DFT results

According to r2SCAN+rVV10, Bi2 Pb1 Se4 in R3̄m has a computed E_gap of 0.70 eV. As measured, Bi2 Pb1 Se4 (R-3m) has a band gap of 0.32 eV.
At the r2SCANh level, Mg1 S1 in P4₂/mnm shows a mean atomic volume of 23.6 Å³ per atom. In the lab, Mg1 S1 (Fm-3m) shows a volume of 17.61 Å³/atom (diffraction).
According to r2SCAN, TbPd4Cd3 in Im-3m has an E_form of -0.60 eV per atom.
According to r2SCAN, Fe1 Ni2 O4 in Fd3̄m has an E_form of -1.36 eV per atom.
According to PBE, Ge1 Se2 Sn1 in R3m has an E_form of -0.32 eV per atom.
At the r2SCAN+rVV10 level, Bi2 I1 K1 O3 in R3m shows a mean atomic volume of 27.0 Å³ per atom.
According to r2SCAN, Ir4 Rh3 V1 in P4/mmm has a ρ of 16.95 g/cm^3, a formation energy with respect to competing phases of 34 meV per atom, a cohesive energy (E_coh) of 6.44 eV per atom and a density of states at the Fermi level of 0.89 per eV per atom.
According to r2SCAN, K1 Nd1 P4 Ru4 in P4/mmm has a mean atomic volume of 18.6 Å³ per atom.
According to r2SCAN+rVV10, hexagonal RbMnCl₃ has a mean atomic volume of 25.3 Å³ per atom.
According to G0W0 with the Wannier-Mott model (from r2SCAN), Br1 H3 Sr2 in P3̄m1 has a lowest direct exciton energy (G0W0+BSE) of 3.88 eV.
At the r2SCAN level, C14 FeBe2 in P63/mmc shows an E_form of -0.23 eV per atom.
According to PBEsol, Cu1 Pd1 Sn1 in I4/mmm has an E_form of -0.29 eV per atom.
At the r2SCAN level, N4 S2 U3 Zr1 in P3̄m1 shows a mean atomic volume of 16.5 Å³ per atom.
According to PBE, Bi8 Te3 in R3̄m has a ρ of 8.54 g/cm^3, a formation energy with respect to competing phases of 4 meV per atom, a cohesive energy (E_coh) of 2.61 eV per atom and a density of states at the Fermi level of 0.079 per eV per atom.
At the r2SCAN level, Ir2 Np1 Si2 in I4/mmm (remark: the magnetic order is undecided) shows a net magnetization of 0.00 μB per atom.
At the spin-polarised G0W0@HSE06 level, NiO in Fm-3m (start: HSE06) shows an onset of empty d states above EC in HSE06-based G0W0 of 0.52 eV.
According to r2SCAN, H1 Pd1 Rb1 in Cmcm has an E_form of -0.26 eV per atom.
At the r2SCAN level, SrHgPb in P63mc shows a mean atomic volume of 30.5 Å³ per atom.
According to r2SCAN, KTlAl2O4 in R3 has a ρ of 5.11 g/cm^3, a formation energy with respect to competing phases of 3 meV per atom and a cohesive energy (E_coh) of 5.25 eV per atom.
At the r2SCAN+D4 level, HfNBr in P4/nmm shows an E_form of -1.77 eV per atom.
According to PBE, Fe6 Ge6 Nb1 in P6/mmm has a max. atomic moment of 2.06 μ_B, a net magnetization of 0.00 T, a magnitude of the spin polarization at the Fermi level of 0.0 % and a FM stabilisation energy against the most favourable competing order of -47 meV per magnetic atom. In experiments on it, the ordered moment is 2.05 μB (for Fe, 2 K, powder neutron diffraction).
At the PBE level, Fe1 Li1 Pd2 in Fm3̄m shows an E_form of -0.23 eV per atom.
According to r2SCAN, Ir2 Mn1 Zr1 in Fm3̄m has a FM stabilisation energy against the most favourable competing order of 78.2 meV per magnetic atom.
At the r2SCAN level, Fe1 Ge1 Na2 S4 in I4̄2m shows a mean atomic volume of 20.3 Å³ per atom.